DFT results

- Fe4Al3 [I4/mmm, No. 139]: DFT (r2SCAN) width of the photon-energy interval showing hyperbolic behaviour 0.00 eV, CIELAB chroma 3, CIE 1976 lightness (L*) 77, a* (CIE 1976 L*a*b*) 3, colour coordinate b* -1, smallest principal value of ħω_p 2.11 eV
- HfVCl6 [P-31c, No. 163]: r²SCAN+U+rVV10 (remark: the magnetic order is undecided) largest local moment 2.46 μ_B, spontaneous magnetization 0.00 T, E(lowest non-FM order) − E(FM) 0.0 meV per magnetic atom
- La4ZrN5 [I4]: DFT-PBEsol E_form -1.48 eV atom⁻¹
- CaNiIn3 [Pnma, No. 62], (102) face, non-spin-polarized: DFT (r2SCAN) surface formation energy 0.88 J m⁻²
- Ag2GeTe2Se [Cmc21]: HSE06+D3 calculated minimum vertical gap between the valence and conduction bands 0.87 eV, volumetric mass density 6.18 g/cm³, E_compound − E_competing phases 70 meV atom⁻¹
- Fe3Sn7 [Im-3m, No. 229]: DFT (r2SCAN) modulus of rigidity (G) 27 GPa, modulus of elasticity 69 GPa
- langasite-type Sr3Al3NbSi2O14: hybrid DFT (HSE06) E_form -3.13 eV atom⁻¹
- SrCrO4 [P21/c, No. 14]: r²SCANh calculated minimum vertical gap between the valence and conduction bands 4.07 eV, volumetric mass density 3.96 g/cm³, E_compound − E_competing phases -141 meV atom⁻¹ [measured: density 3.895 g/cm³ (monoclinic, 288 K)]
- SbNS2F6 [C2/m, No. 12]: hybrid DFT (HSE06) calculated minimum vertical gap between the valence and conduction bands 3.45 eV
- Sr4As2O [I4/mmm], (110) surface: DFT (r2SCAN) surface formation energy 0.64 J m⁻²
- CuIn5S8 thiospinel: r²SCAN+rVV10 calculated band gap 0.45 eV [measured: CuIn5S8 (alloy, Fd-3m): band gap 1.5 eV (optical gap)]
- MnGa2S4 [I-4, No. 82], temperature: 300, mass of: S, mass: 79.0: Boltzmann equation in the hybrid HSE06, with S's mass set to 79 (remark: without scattering by spins) κL along b at room temperature (BTE, HSE06, one element's mass modified) 7.19 W/mK, c-axis κL at room temperature (HSE06, phonon BTE, one element's mass modified) 10.13 W/mK
- Mn8Co [I4/mmm, No. 139]: r²SCAN+rVV10 E_form -0.04 eV atom⁻¹
- Sb2SeS2 [Pnma, No. 62]: r²SCAN with independent particles and HSE06's gap, where absorption reaches 1 per μm (remark: by direct transitions alone, 0.23 eV above the indirect gap) absorption onset (α = 1 μm⁻¹) 0.57 eV
- ordered CuGaSe0.5S1.5 [C2, No. 5]: strained cells' stresses (r²SCAN) longitudinal elastic constant supplied to AMSET 131 GPa
- Dy2MgTiO6 [P21/c]: hybrid DFT (HSE06) volumetric mass density 7.31 g/cm³, E_compound − E_competing phases 10 meV atom⁻¹
- SrTa2Ir2 [I4/mmm]: Eliashberg theory (on r²SCAN's linear response, with PBEsol's spin-orbit correction) linear specific heat coefficient γel (r2SCAN, incl. any SOC correction) 9.28 mJ/(mol K²), superconducting transition temperature from anisotropic Eliashberg theory in r2SCAN, including any correction for spin-orbit coupling 0.0 K, λep 0.29, r2SCAN-based isotropic Migdal–Eliashberg critical temperature corrected for spin-orbit interaction where applicable 0.0 K, λ × mean-squared phonon energy from r2SCAN (SOC correction included, if any) 72 meV², ω_log 13.5 meV
- HfSe2S [P-1, No. 2]: DFT (r2SCAN) cell volume per atom 23.2 Å³/atom
- Cu2ZnSiTeSe3 [P1, No. 1]: hybrid DFT (HSE06) magnetic moment 0.00 μB per atom
- Al2Ge4O11 [P-1, No. 2]: r²SCAN+rVV10 lattice thermal conductivity along the most conductive direction at room temperature (BTE, r2SCAN) 10.69 W/mK
- chalcopyrite CdGeAs2 [I-42d], temperature: 300: Boltzmann equation in the hybrid HSE06 average phonon broadening relative to mode frequency at room temperature from the BTE with the HSE06 hybrid functional 1.22 %, coherence fraction κC/κL at room temperature (HSE06, BTE) 1.48 %
- GaAl2N3 [Cm, No. 8]: DFT (r2SCAN) lattice thermal conductivity along the most conductive direction at room temperature (BTE, r2SCAN) 155.99 W/mK, lattice thermal conductivity enhancement on isotopic purification at room temperature (r2SCAN) 4.17 %
- Ba3SrNb2O9 [P63/m]: hybrid DFT (HSE06) magnetic moment 0.00 μB per atom
- Fe4Ni5 [I4/mmm]: r²SCAN, from the optical spectrum ħω_p (Drude) 6.40 eV
- Ca3IrO6 [R-3, No. 148]: DFT (r2SCAN) mean free path above which phonons carry half of the heat at room temperature (Boltzmann transport, r²SCAN) 68.3 nm, proportion of heat-carrying phonon scattering due to four-phonon interactions in an r2SCAN BTE calculation at room temperature 2.6 %
- Ti3Pt2Zn [Pmma, No. 51]: DFT (r2SCAN) magnetic moment 0.00 μB per atom
- Ho3SnTe2 [C2/m]: DFT (r2SCAN) width of the transparency window above the lowest plasmon 0.00 eV, width of the photon-energy interval showing hyperbolic behaviour 0.00 eV, CIELAB chroma 2, CIE 1976 lightness (L*) 67, a* (CIE 1976 L*a*b*) -1, colour coordinate b* 2
- TaSBr [F-43m, No. 216]: DFT (r2SCAN) maximum phonon frequency ω_max at the Gamma point (no NAC) 416 1/cm, strength of the most intense infrared absorption line normalised to the summed strength of all lines 53 %, IR intensity of the strongest mode 69 km/mol per formula unit, total IR intensity per unit volume 1.91 km/mol per Å³, frequency of the most intense IR-active mode 158 1/cm
- La(CN2)Cl [P21/m, No. 11]: strained cells' stresses (r²SCAN) longitudinal elastic constant supplied to AMSET 134 GPa
- Ba2Cu3Sn5 [Ibam, No. 72], (101) face: DFT (r2SCAN) surface formation energy 0.60 J m⁻²
- perovskite HoVO3: r²SCAN+U volumetric mass density 7.91 g/cm³
- MgMo3S4 [P-1, No. 2]: DFT (r2SCAN) aa component of the lattice thermal conductivity tensor at room temperature (BTE with r2SCAN force constants) 1.95 W/mK, b-axis lattice thermal conductivity at room temperature from the Boltzmann transport equation with r2SCAN 2.07 W/mK, κL along c at room temperature (r2SCAN-BTE) 2.53 W/mK, mean free path above which phonons carry half of the heat at room temperature (Boltzmann transport, r²SCAN) 27.2 nm, average lattice thermal conductivity κL at room temperature without isotope scattering (Boltzmann transport equation, r2SCAN) 2.17 W/mK, proportion of heat-carrying phonon scattering due to four-phonon interactions in an r2SCAN BTE calculation at room temperature 21.1 %